Q: What does WC give for Li incorporated on the Zn sublattice (site 1 of 2) in Cd1 S5 Zn4 (space group I-4m2, No. 119) (dopant: Li, 12.5%)?
A: The calculated largest energy gap near the Fermi level is 2.079 eV and the calculated E_LUMO − E_HOMO is 0.000 eV.
In the lab, Cd1 S5 Zn4 (alloy, F-43m) shows a band gap of 3.25 eV (film, 190 nm, optical absorption).

Q: What does PET-OMAD-S (machine-learned potential) give for Hg1 Se1 Te1 Zn1 (space group R3m, No. 160)?
A: The modulus of rigidity (Hill average) is 16.00 GPa, the E_Hill is 43.13 GPa, the single-crystal elastic constant C11 is 67.94 GPa, the single-crystal elastic constant C12 is 32.80 GPa, the single-crystal elastic constant C13 is 34.94 GPa and the single-crystal elastic constant C33 is 88.80 GPa.

Task: estimate the PBEsol result for Ru incorporated on the Co sublattice in Co1 Mo1 Si1 (space group F-43m, No. 216) (dopant: Ru, 12.5%).
Answer: a-axis length 5.526 Å, average of the 8 shortest interatomic distances from the doping site 2.465 Å and lattice volume change on a per-atom basis 1.944 %

Task: estimate the MACE-MPA-0 (machine-learned potential) result for Ga substituting for Al (11-fold site) in Pt2Al3 (space group P-3m1) (1 in 18).
Answer: energy of substitution 0.61 eV

Q: What does PBEsol give for Ba1 Cl1 Na1 O6 Sr1 (space group F-43m, No. 216)?
A: The ρ_calc is 5.122 g/cc, the avg. NN distance rNN is 1.969 Å, the a-axis length is 7.895 Å, the average nearest-neighbor distance around Sr (CN = 12) is 2.806 Å and the average nearest-neighbor distance around Ba (CN = 12) is 2.806 Å.

Task: estimate the PBEsol result for the neutral Pt vacancy (site 1 of 2) in Ir1 Pt6 Rh1 (space group P-6m2, No. 187) (vs. pure elements, 24 atoms/cell).
Answer: E_form 1.04 eV

Q: What does MS2 give for Ge3 La1 Rh1 (100) (space group I4mm, No. 107) (8.8 Å thin film)?
A: The density of states within about 0.2 eV of the Fermi energy is 0.484 states/eV per atom.

Task: estimate the HSE06@PBE result for Ge1 N2 O1 Si1 (space group P21, No. 4).
Answer: calculated bandgap 5.13 eV

Task: estimate the r2SCAN+D3(BJ) result for a nanosheet of S2 Si1 (space group P42/nmc, No. 137) (2-layer) (remark: doubtful).
Answer: directionally averaged hole effective mass (harmonic mean) 0.626 m_0

Q: What does PBEsol give for neutral antisite Ti on the Sr sublattice in Mn1 O6 Sr2 Ti1 (space group Fm-3m, No. 225) (calculated in a cell of 40 atoms) (remark: not the ground state; doubtful: the moment doesn't fit the electron count, so bands are partly filled on this k-mesh)?
A: The net spin magnetic moment per cell is 12.45 μB and the maximum spin magnetic moment on a single atom is 2.718 μB.

Q: What does HSE06@PBE give for C1 O2 (0001) (space group P3221, No. 154) (4.6 Å thin film)?
A: The calculated direct band gap is 7.775 eV.

Q: What does PBEsol give for Ag1 Al1 Cu2 Li4 (11-20) (space group R-3m, No. 166) (6.4 Å thin film)?
A: The calculated bandgap is 0.00 eV.

Task: estimate the MACE-MPA-0+D3(BJ) (machine-learned potential) result for a neutral In vacancy (site 2 of 2) in In6GaAlN8 (space group P3m1) (32-atom cell, from the pure elements).
Answer: E_form 5.62 eV

Task: estimate the PBEsol result for a neutral Ir-on-Mg antisite in MgIr2Si (space group Fm-3m) (32-atom cell).
Answer: density of states within about 0.4 eV of the Fermi energy 0.422 states/eV per atom

Q: What does MACE-MPA-0 (machine-learned potential) give for the neutral N vacancy in B1 InN (N-rich case, periodic cell with 32 atoms)?
A: The E_form is 0.91 eV.

Task: estimate the LDA result for the (10-10) surface of TiS (space group P63/mmc) (5.5 Å film).
Answer: density of states within about 0.2 eV of the Fermi energy 0.660 states/eV per atom

Q: What does vdW-DF-cx give for Co2 Ni2 Pd1 (110) (space group I4mm, No. 107) (5.3 Å thin film)?
A: The net spin moment is 1.07 μB per atom.

Task: estimate the PET-OMAD-S (machine-learned potential) result for the (001) surface of rock-salt ZnO (space group Fm-3m) (4.3 Å film).
Answer: surface energy 0.69 J/m2

Task: estimate the LDA result for a sheet of AgAlCl4 (space group C2/m) (1 layer).
Answer: directionally averaged hole effective mass (harmonic mean) 2.165 m_0

Task: estimate the rev-vdW-DF2 result for N incorporated on the S sublattice (next to 3 W) in S2 Se2 V1 W1 (space group P3m1, No. 156) (site fraction 1/8).
Answer: energy of substitution 1.55 eV

Q: What does vdW-DF-cx give for C3 Nb2 V3 W1 (space group R3, No. 146)?
A: The V/N is 12.1 A^3/atom.

Task: estimate the PBE result for Hf2Nb3CN4 (space group Cm).
Answer: calculated bandgap 0.00 eV

Q: What does MACE-MPA-0 (machine-learned potential) give for Al1 Fe2 W1 (110) (space group Fm-3m, No. 225) (8.3 Å thin film) (remark: not the ground state)?
A: The surface energy is 2.26 J/m2.

Q: What does r2SCAN give for Pt1 W1 (101) (space group P4/mmm, No. 123) (11.4 Å thin film)?
A: The density of states within about 0.2 eV of the Fermi energy is 0.907 states/eV per atom.

Task: estimate the PBE result for Ti incorporated on the Nb sublattice in anti-NiAs-type NbN (dopant: Ti, 25%).
Answer: a-axis length 2.974 Å, unit cell dimension c 5.463 Å, average of the 6 shortest interatomic distances from the doping site 2.164 Å and lattice volume change on a per-atom basis -2.559 %

Task: estimate the PBE result for the neutral Al vacancy (site 1 of 4) in Al4 C5 Hf1 Zr1 (space group R3m, No. 160) (calculated in a cell of 33 atoms).
Answer: density of states within about 0.4 eV of the Fermi energy 0.272 states/eV per atom

Q: What does HSE06@PBE give for BiTeCl (space group P63mc)?
A: The calculated bandgap is 1.69 eV.
In experiments on it, the band gap is 0.77 eV (an absorption edge that doping may raise slightly, at 5 K, by infrared transmission, on thin flakes).

Q: What does rev-vdW-DF2 give for brucite-type H2NiO2?
A: The V/N is 7.6 A^3/atom.
As measured, it has a volume of 7.80 Å³/atom (293 K, diffraction).

Task: estimate the MACE-MPA-0+D3(BJ) (machine-learned potential) result for the neutral In vacancy in In1 Sb1 (Sb-rich case, periodic cell with 32 atoms).
Answer: E_form 1.01 eV

Q: What does PBE+D3(BJ) give for a nanosheet of Ge1 Se1 Sn2 Te5?
A: The density of states within about 0.4 eV of the Fermi energy is 0.530 states/eV per atom.

Task: estimate the rev-vdW-DF2 result for a sheet of Pt2SSe3 (space group Pm) (2 layers) (remark: doubtful).
Answer: electron affinity 5.18 eV

Q: What does PBE give for I incorporated on the Se sublattice (site 2 of 5) in Hf3 Se5 Te3 Zr1 (space group Pm, No. 6) (site fraction 1/10) (remark: doubtful)?
A: The net spin magnetic moment per cell is 0.000 μB and the maximum spin magnetic moment on a single atom is 0.000 μB.